First-principles data

Compound; Symmetry; System; Method; Result; expt.
O6PbSrTi2; P4mm; -; PBEsol; "a-axis length 5.509 Å; c lattice constant 3.985 Å; volumetric mass density 6.681 g/cm3; average nearest-neighbor distance 2.038 Å"; -
stannite Cu2MnS4Sn; I-42m; -; PBE; "a-axis length 5.515 Å; c lattice constant 10.90 Å; volumetric mass density 4.298 g/cm3; average nearest-neighbor distance 2.351 Å; shortest Sn nearest-neighbour distance 2.480 Å; largest Sn–ligand distance in the first coordination shell 2.480 Å"; a = 5.514, c = 10.789 Å (single crystal, 15.2 K, single-crystal neutron diffraction), density = 4.38 g/cm³ (tetragonal)
Bi2O8TiW; C2; +1.2% uniaxial strain along [010]; PBE; "a-axis length 7.132 Å; unit-cell parameter b 11.59 Å; c lattice constant 5.050 Å; volumetric mass density 8.026 g/cm3; average nearest-neighbor distance 1.946 Å; shortest W nearest-neighbour distance 1.839 Å"; -
Al4GaP5; Cm; -; PBEsol; "a-axis length 12.82 Å; unit-cell parameter b 3.865 Å; c lattice constant 9.465 Å; volumetric mass density 2.707 g/cm3; average nearest-neighbor distance 2.365 Å; conventional unit-cell parameter β 119.5 degrees"; -
NiO; R-3m; -; PBE; "a-axis length 2.971 Å; c lattice constant 7.227 Å; volumetric mass density 6.735 g/cm3; average nearest-neighbor distance 2.096 Å"; a = 4.18 Å (NaCl type, rhombohedrally distorted), density = 6.79 g/cm³ (trigonal, 296 K, X-ray density)
Ga4P3As; P-4m2; -; LDA; "a-axis length 3.855 Å; c lattice constant 10.88 Å; volumetric mass density 4.587 g/cm3; average nearest-neighbor distance 2.352 Å; shortest Ga nearest-neighbour distance 2.344 Å; largest Ga–ligand distance in the first coordination shell 2.403 Å"; -
Ga2AlPAs2; P3m1; -1% biaxial strain in the (0001) plane; PBE; "a-axis length 3.965 Å; c lattice constant 9.844 Å; volumetric mass density 4.303 g/cm3; average nearest-neighbor distance 2.421 Å; shortest Ga nearest-neighbour distance 2.415 Å; largest Ga–ligand distance in the first coordination shell 2.481 Å"; -
chalcopyrite BeSnAs2; I-42d; -; PBEsol; "a-axis length 5.580 Å; c lattice constant 11.25 Å; volumetric mass density 5.264 g/cm3; average nearest-neighbor distance 2.346 Å; shortest As nearest-neighbour distance 2.256 Å; largest As–ligand distance in the first coordination shell 2.256 Å"; -
GeN4Si2; P21/m; -1% uniaxial strain along [010]; PBEsol; "a-axis length 7.758 Å; unit-cell parameter b 2.935 Å; c lattice constant 7.789 Å; volumetric mass density 3.983 g/cm3; average nearest-neighbor distance 1.747 Å; shortest Ge nearest-neighbour distance 1.810 Å"; -
CoFe2; Fmmm; -; PBE; "a-axis length 2.839 Å; unit-cell parameter b 4.040 Å; c lattice constant 12.07 Å; volumetric mass density 8.187 g/cm3; average nearest-neighbor distance 2.453 Å; shortest Fe nearest-neighbour distance 2.453 Å"; -
As4In5N; R3m; -; r2SCAN; "a-axis length 4.172 Å; c lattice constant 51.27 Å; volumetric mass density 5.723 g/cm3; average nearest-neighbor distance 2.497 Å; shortest In nearest-neighbour distance 2.164 Å; largest In–ligand distance in the first coordination shell 2.642 Å"; -
YTaN2F2; P-4m2; -; PBE; "a-axis length 3.670 Å; c lattice constant 5.579 Å; volumetric mass density 7.421 g/cm3; average nearest-neighbor distance 2.102 Å"; -
Al3BiLa2S9; Cmmm; at 6 GPa; PBE; "a-axis length 6.456 Å; unit-cell parameter b 19.59 Å; c lattice constant 4.558 Å; volumetric mass density 4.933 g/cm3; average nearest-neighbor distance 2.431 Å; ⟨d_NN⟩ (Bi site, 12-fold coordination) 3.198 Å"; -
spinel CoO4Rh2; -; -; PBE; "a-axis length 8.563 Å; volumetric mass density 6.954 g/cm3; average nearest-neighbor distance 2.006 Å; shortest Co nearest-neighbour distance 1.980 Å; largest Co–ligand distance in the first coordination shell 1.980 Å"; a = 8.495 Å (powder, diffraction)
O6Pb2SnTi; P4/mmm; -; PBE; "a-axis length 4.060 Å; c lattice constant 8.061 Å; volumetric mass density 8.459 g/cm3; average nearest-neighbor distance 2.156 Å; shortest Pb nearest-neighbour distance 2.802 Å; largest Pb–ligand distance in the first coordination shell 2.921 Å"; -
C5Ti8; R-3m; +0.5% biaxial strain in the (11-20) plane; PBEsol; "a-axis length 6.094 Å; c lattice constant 14.80 Å; volumetric mass density 4.653 g/cm3; average nearest-neighbor distance 2.098 Å; shortest C nearest-neighbour distance 2.087 Å; largest C–ligand distance in the first coordination shell 2.157 Å"; unstrained C5Ti8 (trigonal ordered, R-3m): a = 6.115, c = 14.9 Å